At the HSEsol level, the (010) face of LaPTe (space group Pnma) (4.0 Å film) shows a calculated direct gap Eg,dir of 1.182 eV. At the HSE06 level, the (11-20) face of Sr2CN2F2 (space group P-3m1) (4.0 Å film) shows a calculated direct gap Eg,dir of 4.064 eV. According to HISS, the (100) surface of WVO4 (space group P-421m) (9.4 Å film) (remark: doubtful) has a calculated direct gap Eg,dir of 1.096 eV. According to vdW-DF-C09, the (001) face of NaGaAs (space group C2/m) (21.3 Å film) has a calculated direct gap Eg,dir of 0.606 eV. According to HSE06, the (100) surface of Sr2CdAs2 (space group Cmc21) (4.4 Å film) has a calculated direct gap Eg,dir of 0.861 eV. According to N12-SX, ordered Mg0.8Zn0.2Se (space group R3m) has a calculated direct gap Eg,dir of 3.112 eV and a harmonic mean of the directional hole effective masses of 0.537 mₑ. According to HSE06, the (010) face of Ca2MgS3 (space group Immm) (13.8 Å film) has a calculated direct gap Eg,dir of 3.806 eV. According to r2SCAN+D3(BJ), a sheet of ScSe2 (space group P-1) (2 layers) has a calculated direct gap Eg,dir of 1.927 eV. According to PBEsol, CaHgBr2 (space group R-3m) has a calculated direct gap Eg,dir of 3.316 eV. At the BEEF-vdW level, the (11-20) face of NbCuSe2 (space group P63mc) (8.8 Å film) (remark: doubtful: the gap is so narrow that the bands may be crossed or inverted) shows a calculated direct gap Eg,dir of 0.025 eV. According to MS2, CdHg2STe2 (space group Cmc21) (remark: doubtful: the gap is so narrow that the bands may be crossed or inverted) has a calculated direct gap Eg,dir of 0.034 eV. At the HSE06+D3 level, a sheet of HfSn2PtSe8 (space group Cm) (1 layer) shows a calculated direct gap Eg,dir of 1.878 eV. At the r2SCAN level, the (100) face of In3N2P (space group Imm2) (3.7 Å film) shows a calculated direct gap Eg,dir of 1.963 eV. At the HSEsol level, the (100) face of Tl2HgBr4 (space group C2/m) (11.8 Å film) shows a calculated direct gap Eg,dir of 2.773 eV. At the LDA level, Pb4CdS3Se2 (space group I4mm) (remark: doubtful: the gap is so narrow that the bands may be crossed or inverted) shows a calculated direct gap Eg,dir of 0.512 eV. According to LDA, a sheet of InTe (space group R-3m) (2 layers) has a calculated direct gap Eg,dir of 0.813 eV. Measurements on InTe (P63/mmc) find a band gap of 2.1 eV (film, 1 layer, scanning tunnelling spectroscopy).